Simulation summary

We ran r2SCAN meta-GGA on orthorhombic FePW (space group Pnma) (remark: the magnetic order is undecided) and found that its net spin moment is 0.00 μB per atom.
When orthorhombic Fe6NRh2 (space group Cmmm) (double counting: fixed, kelvin: 600) is calculated with PBEsol+DMFT at 600 K with a fixed double counting, paramagnetic, the DMFT-calculated electronic gap of the paramagnet is 0.0 eV, the largest long-lived local moment of the paramagnet along a single axis from dynamical mean-field theory is 2.6 μB and the largest instantaneous local magnetic moment along one axis from DMFT is 2.84 μB.
We ran r2SCAN+rVV10 on tetragonal Al2SnTe4 (space group I4) and found that its mean atomic volume is 32.0 Å³/atom.
When tetragonal Fe2O5P (space group I4_1md) is calculated with r2SCAN meta-GGA, the ρ is 4.14 g/cm3, the ΔE vs. competing phases is -34 meV atom⁻¹ and the atomization energy per atom is 5.37 eV atom⁻¹. When Fe2O5P (Pnma) is measured, the density is 4.18 g/cm³ (single crystal, direct density measurement).
When triclinic B2Ho4O9 (space group P1) is calculated with DFT (PBE), the formation energy is -3.25 eV atom⁻¹.
When Ni2MnO4 (space group Imma) is calculated with r2SCAN meta-GGA, the formation energy is -1.43 eV atom⁻¹.
We ran r2SCAN+rVV10 on TaNbSe4 (space group P-6m2) and found that its ρ is 7.32 g/cm3, its ΔE vs. competing phases is 0 meV atom⁻¹, its atomization energy per atom is 5.29 eV atom⁻¹ and its total density of states (TDOS) at EF is 0.37 per eV per atom.
When monoclinic La2RuSn2 (space group C2/m) is calculated with r2SCAN meta-GGA, the net spin moment is 0.09 μB per atom.
When monoclinic Al4Cd2Nb3Zr5 (space group Pm) is calculated with r2SCAN meta-GGA, the net spin moment is 0.00 μB per atom.
We ran r2SCAN meta-GGA on CsAuCl2 (space group I4/mcm) and found that its ρ is 4.81 g/cm3, its ΔE vs. competing phases is 17 meV atom⁻¹ and its atomization energy per atom is 3.02 eV atom⁻¹.
We ran r2SCAN meta-GGA on tetragonal BO4Sb (space group I-4) and found that its theoretical VBM–CBM gap is 3.47 eV.
We ran r2SCAN+rVV10 on tetragonal BGeLiO4 (space group I-4) and found that its ρ is 3.71 g/cm3, its ΔE vs. competing phases is 5 meV atom⁻¹ and its atomization energy per atom is 5.64 eV atom⁻¹.
We ran a fit to the RPA's screening (on r2SCAN's bands) on NaCaGaN2 (space group P2/m) and found that its range-separation parameter is 1.32 Å⁻¹.
When monoclinic AlCl3Ga2S3 (space group Pc) is calculated with DFT (PBE), the mean atomic volume is 28.8 Å³/atom.
We ran r2SCAN+U on CaNiF6 (space group R-3) and found that its theoretical Eg^dir is 2.75 eV.
We ran r2SCAN meta-GGA on cubic H6HfNaOs (space group F-43m) and found that its ρ is 8.66 g/cm3, its ΔE vs. competing phases is 63 meV atom⁻¹, its atomization energy per atom is 3.56 eV atom⁻¹ and its total density of states (TDOS) at EF is 0.34 per eV per atom.
We ran r2SCAN meta-GGA on cubic HgMoO4Zn (space group F-43m) and found that its formation energy is -1.65 eV atom⁻¹.
We ran r2SCAN meta-GGA on tetragonal AgAsLa (space group P4/nmm) and found that its mean atomic volume is 25.3 Å³/atom.
We ran r2SCAN+U on triclinic Cr3NiO6 (space group P1) and found that its formation energy is -2.03 eV atom⁻¹.
We ran r2SCAN meta-GGA on hexagonal Ga4Ti5 (space group P6_3/mcm) (remark: the magnetic order is undecided) and found that its net spin moment is 0.27 μB per atom.
When monoclinic Ba2GaNSn (space group P2_1/m) is calculated with r2SCAN+rVV10, the mean atomic volume is 29.0 Å³/atom.
When rhombohedral N2Sr3Te (space group R3c) is calculated with r2SCAN meta-GGA, the ρ is 4.46 g/cm3, the ΔE vs. competing phases is 310 meV atom⁻¹ and the atomization energy per atom is 3.73 eV atom⁻¹.
When Lu2Co3OsSi4 (space group P-4m2) is calculated with r2SCAN meta-GGA, the net spin moment is 0.00 μB per atom.
We ran r2SCAN+U+rVV10 on KMnMoCl6 (space group Pmc21) and found that its maximum local moment m_max is 4.45 μB, its μ0M is 0.00 T and its energy of the lowest non-ferromagnetic order relative to the ferromagnetic state is -79 meV per magnetic atom.
We ran r2SCAN meta-GGA on orthorhombic B2CoGdIr2 (space group Cmmm) and found that its mean atomic volume is 12.5 Å³/atom.
We ran r2SCAN+U on rhombohedral Cs2Mn2O9Se2 (space group R3m) and found that its theoretical Eg^dir is 2.25 eV.
When hexagonal LiNaO (space group P-62m) is calculated with r2SCAN meta-GGA, the mean atomic volume is 9.9 Å³/atom.
When Na2Ca2(CO3)3 (space group Amm2) is calculated with DFT (PBE), the mean atomic volume is 12.6 Å³/atom. In the lab, it shows a volume of 12.26 Å³/atom (293 K, diffraction).
When orthorhombic BaGeMg (space group Pnma) is calculated with HSE06 hybrid DFT, the theoretical VBM–CBM gap is 0.38 eV.
When rhombohedral Co3Mn5O12 (space group R3) is calculated with r2SCAN+U, the formation energy is -1.75 eV atom⁻¹.
When cubic Pd3Rh (space group Pm-3m) is calculated with DFT (PBE), the formation energy is 0.07 eV atom⁻¹.
When monoclinic Ca4MnO5 (space group P2_1/m) is calculated with r2SCAN+U, the net spin moment is 0.00 μB per atom.